1. VW4CN4 (space group P3m1, #156): PBEsol density of states within about 0.4 eV of the Fermi energy 0.399 states/eV per atom
2. ScZr8, (001) slab, about 9 Å thick, with Y for the outermost Sc: HSE06 work function Φ 3.8 eV
3. In2GaAs2Sb(100) (space group I-4m2, #119), 6.4 Å film: vdW-DF2 (remark: doubtful: it includes the strain energy of another functional's geometry) surface energy σ 0.4 J/m²
4. ordered In0.75Ga0.25P (space group Pm-3m, #221): optB88-vdW theoretical energy band gap 0.0 eV; vs experiment: In0.75Ga0.25P (P63mc): band gap = 1.6 eV (nanostructure, 10 K, photoluminescence assigned to band-to-band emission)
5. TaNb14Mo (space group P4/mmm, #123), neutral N at an interstitial site (N_i), 32-atom cell: r2SCAN largest displacement of a host atom 0.393 Å
6. Rb3AuI2 (space group I4/mmm, #139), neutral missing Rb atom (v_Rb) (next to 4 Au and 2 I), 30-atom cell: r2SCAN total spin magnetic moment of the cell 1 μB, highest spin magnetic moment among all atomic sites 0.098 μB
7. SnTaO3 (space group C2, #5): mBEEF formation enthalpy -2.3 eV atom⁻¹
8. ordered Hf0.8Zr0.2C(110) (space group I4/m, #87), 5.2 Å film: r2SCAN ⟨d_NN⟩ 2.146 Å, geometric slab thickness excluding atomic radii 3.981 Å, separation of the closest pair of atoms 2.072 Å